First-principles data

mTASK run on lead gallium aluminum telluride PbGaAlTe4 (P4/nbm, No. 125) finished: theoretical direct gap Eg,dir = 1.281 eV
HSE06 run on Al5P2As2Sb (R3m, No. 160), pressurized to 3 GPa finished: theoretical direct gap Eg,dir = 1.612 eV
HSE06 run on rhombohedral KNbO3 (R3m), -0.75% uniaxial strain along [1-100] finished: theoretical direct gap Eg,dir = 4.397 eV
DD-r2SCANH run on GaAl5PAs5 (P3m1, No. 156) finished: theoretical direct gap Eg,dir = 2.376 eV
WC run on Hf2N2Se (Immm, No. 71), in the Hf2N2S lattice finished: theoretical direct gap Eg,dir = 1.830 eV
LDA run on ordered Ga0.25Al0.75As (R3m, No. 160) finished: theoretical direct gap Eg,dir = 1.081 eV; vs measured: Ga0.25Al0.75As (alloy, F-43m): smallest direct gap 2.42 eV (300 K, Schottky barrier photoresponse)
evGW0@r2SCAN run on Ca6S5Se (C2/m, No. 12), [100] axis strained uniaxially by -1% finished: theoretical direct gap Eg,dir = 5.045 eV
r2SCAN run on Ti2Ru3Bi2 (R3m), on the lattice of Ti2Ru3Sb2 finished: theoretical direct gap Eg,dir = 0.842 eV
DD-r2SCANH run on Tl2SCl6 (Fm-3m, No. 225) finished: theoretical direct gap Eg,dir = 3.539 eV
PBEsol+D3 run on ordered BeS0.5Te0.5 (I-42d, No. 122), under biaxial strain of +2.4% in the (001) plane finished: theoretical direct gap Eg,dir = 3.642 eV
optB86b-vdW run on NaZnSeH (R-3m, No. 166) finished: theoretical direct gap Eg,dir = 2.067 eV
WC run on half-Heusler TaPtGa finished: theoretical direct gap Eg,dir = 1.000 eV
HSE12 run on AgAlSiSe4 (I-4, No. 82) finished: theoretical direct gap Eg,dir = 3.606 eV
HSE06 run on Sr4CdPbP2As2 (Pm, No. 6) finished: theoretical direct gap Eg,dir = 1.291 eV, hole effective mass mh* harmonically averaged over directions = 0.315 m₀
TASK run on KLiCdTe2 (I-4m2), on the lattice of KLiMgTe2 finished: theoretical direct gap Eg,dir = 2.766 eV
HSE06 run on SrGeV2O8 (C2/m, No. 12) finished: theoretical direct gap Eg,dir = 4.978 eV
DD-r2SCANH run on cesium indium cadmium bromide CsInCdBr6 (P312, No. 149) finished: theoretical direct gap Eg,dir = 5.608 eV
HSE06 run on wurtzite CdS (P63mc, No. 186), [11-20] axis strained uniaxially by +2% finished: theoretical direct gap Eg,dir = 1.948 eV; vs measured: unstrained CdS (P63mc): band gap 2.42 eV (bulk)
revTPSS run on LiAgB2Se4 (I-4, No. 82) finished: theoretical direct gap Eg,dir = 2.106 eV
SCAN+rVV10 run on Cs2K2CdP2 (R-3m) finished: theoretical direct gap Eg,dir = 1.200 eV
GAM run on CdTa2O6 (Imm2), on the lattice of ZnTa2O6 finished: theoretical direct gap Eg,dir = 3.024 eV
WC run on cesium barium phosphide CsBaP (P4/nmm, No. 129) finished: theoretical direct gap Eg,dir = 0.905 eV
HISS run on lead tin telluride Pb5SnTe6 (C2/m, No. 12), under biaxial strain of +2.25% in the (100) plane finished: theoretical direct gap Eg,dir = 0.918 eV, strain energy = 6.955 meV per atom, average in-plane normal stress (+ tensile, − compressive) = 1.444 GPa
HSE12+SOC run on Na3TeF (Pm-3m, No. 221), under biaxial strain of -0.8% in the (001) plane finished: theoretical direct gap Eg,dir = 3.549 eV, strain energy = 0.571 meV per atom, average in-plane normal stress (+ tensile, − compressive) = -0.571 GPa
HSE06 run on In3AlSbAs3 (Pmm2, No. 25) finished: theoretical direct gap Eg,dir = 0.694 eV, hole effective mass mh* harmonically averaged over directions = 0.110 m₀, Hill-averaged shear modulus GH = 30.84 GPa, VRH Young's modulus = 78.51 GPa, isotropic Poisson ratio (VRH) = 0.273, calculated Vickers hardness (empirical relation) = 4.656 GPa
PBEsol run on ordered In0.25Al0.75P (Cm, No. 8) finished: theoretical direct gap Eg,dir = 1.626 eV
r2SCAN run on Mg3BN3 (P4/mmm, No. 123), uniaxial [110] strain of +2.4%, laterally clamped finished: theoretical direct gap Eg,dir = 0.712 eV
PBE0 run on Hf3Ge3N8 (R-3m, No. 166), under biaxial strain of +1.5% in the (11-20) plane finished: theoretical direct gap Eg,dir = 3.302 eV
r2SCAN+rVV10 run on hexagonal BN, +1.2% shear deformation between [11-20] and [0001] finished: theoretical direct gap Eg,dir = 5.178 eV; vs measured: BN (hexagonal (layered), P63/mmc): smallest direct gap 6.42 eV (film, 300 K, photocurrent excitation spectroscopy)
evGW0@r2SCAN run on magnesium vanadium oxide Mg3VO4 (P2/c, No. 13) finished: theoretical direct gap Eg,dir = 3.412 eV
HSE06 run on GaAl2PSb2 (P3m1, No. 156), under biaxial strain of +1.2% in the (0001) plane finished: theoretical direct gap Eg,dir = 0.184 eV
SCAN+rVV10 run on chalcopyrite CuAlSe2, +2% equibiaxial strain in (100), other strain components zero finished: theoretical direct gap Eg,dir = 1.209 eV; vs measured: unstrained CuAlSe2 (chalcopyrite, I-42d): band gap 2.67 eV (298 K)